Computed values

LiAlO2 in P41212, +1.6% biaxial strain in the (001) plane | DFT-LDA | hole eff. mass (directional harmonic avg.) 2.524 m_e
InTe, sheet | GGA-PBE | lowest zone-center optical phonon frequency (negative if imaginary) 31.12 1/cm
S6 Sn2 Zr1 in C2/m, #12, -2.25% biaxial strain in (001), no Poisson relaxation | HSE06@PBE | calculated energy gap 1.73 eV
Nb1 S6 Ti1 W1, freestanding sheet | GGA-PBE | work function φ 5.95 eV
rock-salt SnTe in Fm-3m, -1.5% biaxial strain in the (001) plane | GGA-PBE | average volume per atom 31.8 Å³ per atom; vs observed: unstrained SnTe (Fm-3m): volume 31.55 Å³/atom (diffraction)
Nb1 Si4 W1 in I4₁/amd, #141 | r²SCAN | average volume per atom 14.0 Å³ per atom
ZrSi3O8 in R3m | vdW-DF-C09 | hole eff. mass (directional harmonic avg.) 1.661 m_e
Bi4 Cr1 Mo1 in C2, #5, uniaxially strained by +3% along [001] | PET-OMat-S (machine-learned potential) | average volume per atom 27.1 Å³ per atom
Br2 In1 Nb1 P2 in P2/m, #10 | r2SCAN+rVV10 (remark: doubtful) | DOS within ~0.2 eV of E_F 0.438 states/eV per atom
Ba1 Br1 I1 in F4̄3m, #216, at a pressure of 8 GPa | GGA-PBEsol | average volume per atom 33.9 Å³ per atom
Hf1 Li2 Mo1 O6 in R3, #146, uniaxially strained by -0.5% along [0001] | HSE06@PBE | calculated energy gap 4.37 eV
ZrHf3O8 in P-4m2, on the lattice of ZrTi3O8 | GGA-PBEsol | electron effective mass 0.54 m_e
Al4AsP3 in P-43m | DFT-LDA | E_form -0.57 eV atom⁻¹
layered perovskite Sr₂MoO₄ in I4/mmm, #139 | r²SCAN | DOS within ~0.4 eV of E_F 0.337 states/eV per atom
FeCoPd in P3m1 | EAM (force field) | compression modulus 165 GPa
TiTaNi2Si4 in P2/m | MACE-MPA-0 (machine-learned potential) | average volume per atom 13.6 Å³ per atom
Ga1 N4 Sc2 Y1 in I4/mmm, #139 | SevenNet-l3i5 (machine-learned potential) | G_H 110.4 GPa | Young's modulus (Voigt–Reuss–Hill average) 277.2 GPa | C11 317.0 GPa | C12 92.91 GPa | C13 128.4 GPa | C33 382.8 GPa
magnesite (MgCO3) in R-3c | HSE06@PBE | calculated energy gap 7.09 eV
As1 Cd1 Ge1 N1 in P3m1, #156, at a pressure of 3 GPa | GGA-PBE | average volume per atom 19.3 Å³ per atom
N1 Zr1 in P6₃/mmc, #194, +2.25% [112̄0]/[0001] shear strain | r²SCAN | DOS within ~0.2 eV of E_F 0.262 states/eV per atom
C6 Si5 Sn1 in P3m1, #156 | HSE06@PBE | calculated direct band gap 3.386 eV
FePt3 in P4/mmm | AM05 | net magnetization 0.00 μ_B/atom; vs observed: Fe0.25Pt0.75 (alloy, Fm-3m): saturation moment per atom 0.94 μB (4.2 K, magnetization)
TiW3 in R-3m | GGA-PBE | average volume per atom 16.1 Å³ per atom
B2 La4 N5 in C2/m, #12 | GGA-PBEsol | average volume per atom 14.6 Å³ per atom